Simulation summary

DFT-PBE predicts that a (0 1 0)-oriented surface of KLaAl8 in C2/m (4.4 Å film) (remark: doubtful) has a density of states within about 0.2 eV of the Fermi level of 0.688 states/eV per atom.

optB86b-vdW gives Mg2ZnCdCl8 in P-1 a calculated band gap of 4.07 eV.

DFT (LDA) predicts that a (1 1 0)-oriented surface of TiGeSi in Fdd2 (10.6 Å film) has a work function of 4.49 eV.

Measurements on BN (F-43m) find a volume of 5.91 Å³/atom (diffraction). DFT-PBEsol predicts that w-boron nitride in P6_3mc has a volume of 5.9 Å³/atom.

Measurements on SrTiO3 (cubic perovskite, Pm-3m) find an ionisation energy of 7.5 eV ((001) face, photoelectron spectroscopy). DFT-PBE gives the (100) surface of tetragonal SrTiO3 in I4/mcm (8.3 Å film) an ionization energy of 6.07 eV.

DFT (r2SCAN) gives a (1 1 0)-oriented surface of L10 AuCu in P4/mmm (8.0 Å film) a work function of 4.94 eV.

r2SCAN+D3(BJ) gives WMoSe4 in C2/m a hole mass (harmonic mean over directions) of 0.880 m_e.

DFT-PBEsol gives a (11-20)-oriented surface of ordered SnSe0.5Te0.5 in R-3m (8.7 Å film) a surface energy of 0.32 J/m2.

As measured, bulk ZnO (P63mc) has a band gap of 3.2 eV (bulk). DFT-PBEsol gives a (10-10)-oriented surface of ZnO (zinc monoxide) (8.4 Å film) a calculated band gap of 0.99 eV.

DFT (r2SCAN) predicts that a neutral vacant Si site (Va_Si) (site 5 of 10) in TiCoPd3Si10 in Cm (45-atom cell, from the pure elements) (remark: doubtful: it includes the strain energy of another functional's geometry) has a formation energy of 2.22 eV.

PBE+U predicts that a (11-20)-oriented surface of 15R-zinc(II) sulfide in R3m (5.7 Å film) (remark: doubtful: it includes the strain energy of another functional's geometry) has a surface energy of 0.48 J/m2.

Experiment gives Sc2Al (P63/mmc) a = 4.888, c = 6.166 Å (Ni2In type, powder, X-ray diffraction). DFT (r2SCAN) predicts that Sc2Al in P6_3/mmc has a lattice constant a of 4.890 Å, a lattice constant c of 6.174 Å, a density of 3.037 g/cm³, a mean distance to the nearest neighbour of 2.911 Å and a shortest distance between two atoms of 2.823 Å.

HSE06@PBE predicts that a sheet of As2S3 has a calculated widest gap near the Fermi level of 3.139 eV and a calculated gap between filled and empty levels of 3.139 eV.

Experiment gives CuAuZn2 (Fm-3m) a = 6.127 Å (β″, Heusler (Cu2MnAl type), alloy 25.22 Au, 24.72 Cu, 50.06 at.% Zn). DFT-PBE predicts that Heusler CuAuZn2 in Fm-3m has a density of 11.02 g/cm³, a mean distance to the nearest neighbour of 2.675 Å, a lattice constant a of 6.178 Å, a mean distance from Cu to its 8 nearest neighbours of 2.675 Å and a mean distance from Au to its 8 nearest neighbours of 2.675 Å.

HSE06@PBE predicts that a (1 1 0)-oriented surface of LiAgF2 in I-42d (7.3 Å film) has a calculated band gap of 3.79 eV.

DFT-PBEsol gives the (11-20) surface of Li2NbBiO6 in R-3 (10.5 Å film) an ionization energy of 7.15 eV.

PBE+D3(BJ) predicts that In4AlGa3S4Se4 in Pm has a formation energy of -0.60 eV/atom.

DFT (r2SCAN) gives the (11-20) surface of Co2NiSi6 in P-3m1 (3.8 Å film) a work function of 4.78 eV.

DFT (LDA) predicts that CrGe2S3 in Immm has a volume of 17.2 Å³/atom.

DFT-PBEsol predicts that a neutral vacant N site (Va_N) (next to 2 Al and 4 Sc) in ordered Sc0.5Al0.5N in Pmmm (under +1.6% of biaxial strain in the (100) plane ({110} on the underlying cubic axes), 64-atom cell, from the pure elements) has a formation energy of 3.46 eV.

DFT-PBEsol gives the (010) surface of PbZnS2 in Cm (7.5 Å film) (remark: doubtful: the cells may differ in a second way, such as a distortion that only some of them made, so their differences needn't come from the stated change) a calculated smallest direct gap of 2.076 eV.

DFT (LDA) predicts that substitutional Nb on the W site (Nb_W) (site 1 of 2) in WSiC2 in P3m1 (1 in 8) has a density of states within about 0.4 eV of the Fermi level of 0.336 states/eV per atom.

DFT-PBEsol predicts that a (11-20)-oriented surface of CuPt-ordered In0.5Ga0.5As (6.2 Å film) has an electron affinity of 4.70 eV.

DFT-PBEsol predicts that AgCuSnSe3 in Cm has a volume of 24.8 Å³/atom.

PET-OMat-S (machine-learned potential) gives a (1 0 0)-oriented surface of Bi2Se3 (bismuth triselenide) in Pnma (11.6 Å film) a surface energy of 0.04 J/m2.

HSE06@PBE gives a sheet of InGaSeTe in P3m1 (2 layers) a calculated band gap of 1.11 eV.

AM05 predicts that a (1 0 0)-oriented surface of CuNbO3 in C2/m (7.6 Å film) has an electron affinity of 4.26 eV.

As measured, CdS (P63mc) has a band gap of 2.45 eV (wurtzite, direct). PBE0@PBE predicts that wurtzite cadmium(II) sulfide has a calculated band gap of 2.74 eV.

DFT-PBEsol gives In3As2Sb in P3m1 a lattice constant a of 4.411 Å, a lattice constant c of 10.81 Å, a density of 5.617 g/cm³, a mean distance to the nearest neighbour of 2.664 Å and a shortest distance between two atoms of 2.629 Å.

DFT-PBE predicts that EuY2Se4 in I-42d has a lattice constant a of 8.847 Å and a lattice constant c of 8.793 Å.

DFT-PBE predicts that YSi2 in P6/mmm has a density of states within about 0.4 eV of the Fermi level of 0.516 states/eV per atom.

DFT-PBEsol predicts that a neutral vacant W site (Va_W) in W2Ta3 in Fmmm (35-atom cell) has a density of states within about 0.4 eV of the Fermi level of 0.934 states/eV per atom.